Ta3V2Ni (space group Cmmm, no. 65); r2SCAN meta-GGA; volume: 15.2 Å³/atom
CO2 (space group Pbcn), at 4.5 GPa; GW (G0W0 from HSE06); calculated smallest direct gap: 10.87 eV
HfZrTaSe6 (space group P3m1, no. 156), +1% isotropic strain within the (0001) plane; r2SCAN+rVV10; calculated band gap: 0.00 eV
Nb5TaC3N3 (space group P3m1, no. 156); BLYP; density of states within about 0.4 eV of the Fermi level: 0.505 states/eV per atom
TaMnPt6 (space group P4/mmm); PET-OMat-S (machine-learned potential); shear modulus (Hill average): 95.33 GPa; Young's modulus (Hill average): 250.6 GPa; elastic constant C11: 367.8 GPa; elastic constant C12: 130.2 GPa; elastic constant C13: 179.8 GPa; elastic constant C33: 313.0 GPa
C14H8S6 (space group P21/c, no. 14), at a pressure of 1 GPa; r2SCAN+D3(BJ); lowest optical phonon at the zone centre (negative if imaginary): 17.38 cm⁻¹
CClN (space group Pmmn, no. 59); r2SCAN+D3(BJ) (remark: without LO-TO splitting); top optical phonon: 2265 cm-1; vs measured: highest zone-centre phonon 2210 cm⁻¹ (polycrystal, 78 K, Raman)
Nb5MnAu4 (space group P4/mmm); DFT (PBEsol); volume: 16.4 Å³/atom
TiSe5 (space group Cmcm, no. 63), at a pressure of 1.5 GPa; rev-vdW-DF2; volume: 23.1 Å³/atom
Ti4NiGaN2 (space group P-6m2), -1.5% uniaxial strain along [1-100], other dimensions held; BLYP; density of states within about 0.2 eV of the Fermi level: 0.732 states/eV per atom
SeO3 (space group Cmcm, no. 63), at a pressure of 4 GPa; HSE06+D3; calculated band gap: 3.89 eV
LuAlO3 (space group R3m, no. 160), lattice fixed to that of BiAlO3; r2SCAN meta-GGA; hole mass (harmonic mean over directions): 1.045 m_e; median energy of the optical transitions: 9.288 eV
MnPd5As (space group P4/mmm), spins parallel; DFT-LDA; calculated band gap: 0.00 eV
HgBe2Te3 (space group Imm2, no. 44); DFT-LDA (remark: doubtful: it includes the strain energy of another functional's geometry); energy of formation: -0.27 eV/atom
AuSi4Sb2 (space group C2/m, no. 12), +1% isotropic strain within the (001) plane; r2SCAN meta-GGA; density of states within about 0.2 eV of the Fermi level: 0.315 states/eV per atom; energy relative to the unstrained cell: 2.033 meV/atom; mean in-plane stress, positive in tension: 1.484 GPa
Mn2Fe3Pt3 (space group R3m, no. 160), at a pressure of 3 GPa; MACE-MPA-0 (machine-learned potential); volume: 13.5 Å³/atom
wurtzite ZnTe, -1.6% isotropic strain within the (10-10) plane; DFT-LDA; hole mass (harmonic mean over directions): 0.203 m_e; vs measured: unstrained ZnTe (zincblende, F-43m): hole mass 0.65 m_e
C13H12N2O2 (space group P-1, no. 2), at a pressure of 3 GPa; rVV10 (remark: without LO-TO splitting); top optical phonon: 3155 cm-1
Li2Ga2SiS6 (space group Cc, no. 9); HSE06 hybrid DFT; calculated smallest direct gap: 3.658 eV; shear modulus (Hill average): 21.73 GPa; Young's modulus (Hill average): 53.51 GPa; Poisson's ratio (Hill average): 0.231; longitudinal speed of sound in a polycrystal: 4.793 km/s; transverse speed of sound in a polycrystal: 2.834 km/s
C6H16O14 (space group P-1, no. 2), at a pressure of 1 GPa; G0W0+BSE; binding energy of the lowest direct exciton: 1.221 eV; refractive index at 589 nm with excitons: 1.615
Ga4AlB3As8 (space group Pmm2, no. 25); r2SCAN meta-GGA; energy of formation: -0.17 eV/atom
LaHfPO6 (space group P312, no. 149); MACE-MPA-0 (machine-learned potential); elastic constant C44: 58.96 GPa; Poisson's ratio (Hill average): 0.316; longitudinal speed of sound in a polycrystal: 5.801 km/s; transverse speed of sound in a polycrystal: 3.011 km/s; elastic Debye temperature: 429.2 K
ScRhIn5 (space group P4/mmm), +1% uniaxial strain along [100]; r2SCAN meta-GGA; volume: 22.0 Å³/atom
Pd10CdGaAs2 (space group Pmmm, no. 47); r2SCAN meta-GGA; volume: 15.8 Å³/atom